First-principles data

compound & space group & case & experimental value & theory & remark & result \\
\hline
MgScCu & Cmcm & - & - & r2SCAN+SOC & - & near-Fermi-level density of states (DOS, window half-width ≈ 0.2 eV) 0.651 states/eV per atom \\
AgAl3 & Cmcm & - & - & SevenNet-0 (machine-learned potential) & - & formation enthalpy -0.01 eV per atom \\
AlB2N3 & Imm2 & P = 8 GPa & - & DFT-r2SCAN & without LO-TO splitting & top zone-centre optical mode 981 cm-1 \\
Zr3Ru & Immm & - & - & RPA@r2SCAN & - & formation enthalpy -0.30 eV per atom \\
tungsten phosphide & I41md & - & WP (Pnma): electron–phonon coupling constant 0.453 (single crystal, by McMillan's formula, McMillan formula); WP (orthorhombic MnP-type (B31), Pnma): resistivity 40 μΩ cm (single crystal, 295 K, four-probe resistivity) & DFT-PBEsol & - & ρ_ph(300 K) in the ab plane 27.25 μΩ-cm; ρ_ph(300 K) along c 22.67 μΩ-cm; electron-phonon coupling constant λ 0.634; electronic MFP λ_e (T = 300 K) 4.726 nm \\
Ag3Cu & P4/mmm & - & - & DFT-HSE06 & - & near-Fermi-level density of states (DOS, window half-width ≈ 0.2 eV) 0.222 states/eV per atom \\
cesium peroxide & Cmce & - & CsO (Immm): volume 26.11 Å³/atom (diffraction) & PET-MAD-S 1.6 (machine-learned potential) & - & volume 26.2 A^3/atom \\
SnZn4Se5 & Imm2 & - & - & DFT-r2SCAN & - & electron band mass 0.72 m_0 \\
Ti8FeRuPd2 & I4/mmm & - & - & DFT-PBEsol & - & volume 14.9 A^3/atom \\
CuNbO3 & C2/m & +2% biaxial strain parallel to (001) & - & MACE-MPA-0+D3(BJ) (machine-learned potential) & - & lowest ω_opt(Γ) (< 0 if imaginary) 31.79 cm-1 \\
VW3 & P4/mmm & - & - & DFT-r2SCAN & - & D_calc 16.43 g/cm^3; nearest-neighbor distance averaged over all atoms 2.704 Å; a-axis length 4.413 Å; c 3.127 Å; shortest W nearest-neighbor distance 2.704 Å \\
Al5B2P2As5 & R3m & - & - & DFT-HSE06 & - & electron band mass 0.26 m_0 \\
CuAsSe & P-3m1 & - & - & r2SCAN+D3(BJ) & - & calculated E_gap 0.00 eV \\
Nb3WS8 & C2/m & - & - & DFT (LDA) & - & volume 17.3 A^3/atom \\
AgLaCoAl2 & P4/mmm & - & - & DFT (LDA) & - & near-Fermi-level density of states (DOS, window half-width ≈ 0.2 eV) 0.568 states/eV per atom \\
MgZnO2 & I-42d & - & MgZnO2 (alloy, P63mc): band gap 4.5 eV (film) & DFT-PBEsol & - & calculated E_g^dir 1.938 eV \\
cobalt distannide & I4/mcm & +1.5% uniaxial deformation along [110] & - & CHGNet 0.3.0 (machine-learned potential) & - & lowest ω_opt(Γ) (< 0 if imaginary) 12.70 cm-1 \\
Sr4OSe3 & Pmmm & - & - & MACE-MPA-0 (machine-learned potential) & - & bulk modulus 47 GPa \\
Pb2SnSTe2 & P3m1 & +0.8% biaxial strain in the (0001) plane & - & vdW-DF3-opt2 & - & calculated E_gap 0.36 eV \\
delafossite YCuO2 & R-3m & -1% uniaxial strain along [11-20] & - & r2SCAN+D3(BJ) & - & lowest ω_opt(Γ) (< 0 if imaginary) 126.6 cm-1; mean high-frequency relative permittivity 4.660; static refractive index n(0) averaged over directions 2.159 \\
Ti3Co & P63/mmc & - & - & TM & - & near-Fermi-level density of states (DOS, window half-width ≈ 0.2 eV) 1.556 states/eV per atom \\
Ti3TaIn2 & P4/mmm & P = 7.5 GPa & - & DFT-r2SCAN & - & near-Fermi-level density of states (DOS, window half-width ≈ 0.2 eV) 0.596 states/eV per atom \\
Sc3Zn2Ga & P-3m1 & - & - & r2SCAN+SOC & - & formation enthalpy -0.53 eV per atom \\
Ag2Sc4BiAsSe4 & C222 & - & - & DFT-PBEsol & doubtful & electron band mass 1.03 m_0 \\
Pb2SnI6 & R-3m & - & - & rVV10 & - & elastic stiffness c13 12.36 GPa; elastic stiffness c33 23.96 GPa; elastic stiffness c44 8.20 GPa; Hill-averaged Poisson ratio 0.309 \\
h-TiAl2 & - & +6.75% [100]/[001] shear strain & - & DFT (LDA) & - & calculated E_gap 0.00 eV \\
MnCrAl & P4/nmm & - & - & DFT-PBEsol & - & formation enthalpy -0.19 eV per atom \\
Ir2Si & Fm-3m & - & - & vdW-DF3-opt1 & - & elastic stiffness c44 40.12 GPa; Hill-averaged Poisson ratio 0.381; polycrystalline P-wave velocity 4.806 km/s; transverse sound velocity v_t of the polycrystalline aggregate 2.107 km/s; Θ_D (elastic) 288.5 K \\
SrIr2As2 & I4/mmm & - & - & DFT-HSE06 & without LO-TO splitting & top zone-centre optical mode 273 cm-1 \\
Sc4Al3N7 & R-3m & - & - & DFT-PBEsol & - & volume 9.9 A^3/atom \\
ZnIn2O4 & Imma & - & - & HSEsol & - & calculated E_g^dir 1.966 eV \\
RbTcF6 & Fm-3m & +2% biaxial strain parallel to (110) & - & DFT-HSE06 & doubtful & calculated E_g^dir 2.145 eV \\